Calculated properties

## MoS2 (Cm)
GGA-PBE results
volume: 19.4 Å³ per atom
measured: MoS2 (R3m): volume 17.68 Å³/atom (diffraction)

## Ag2GeBr6 (R-3)
HSE06 results
calculated band gap: 1.65 eV

## CoPdBr5 (C2/c)
r²SCAN+rVV10 results
formation energy: -0.38 eV per atom

## Ti5Nb7Sn4 (P2)
GGA-PBE results
formation energy: -0.22 eV per atom

## HgHCl (P4/nmm)
r²SCAN+D4 results
lattice energy: 65.7 kJ/mol

## Rb2HgTe (Fm-3m)
r²SCAN+rVV10 results
shear modulus: 10 GPa
Young's modulus: 25 GPa

## NaMnRuBr6 (P312)
r²SCAN+U+rVV10 results
largest atomic moment: 4.55 μB
magnetisation: 0.00 T
lead of parallel spins over the best other order: -1.6 meV per magnetic atom

## Ti4Nb3Ga (P4/mmm)
GGA-PBE results
formation energy: -0.10 eV per atom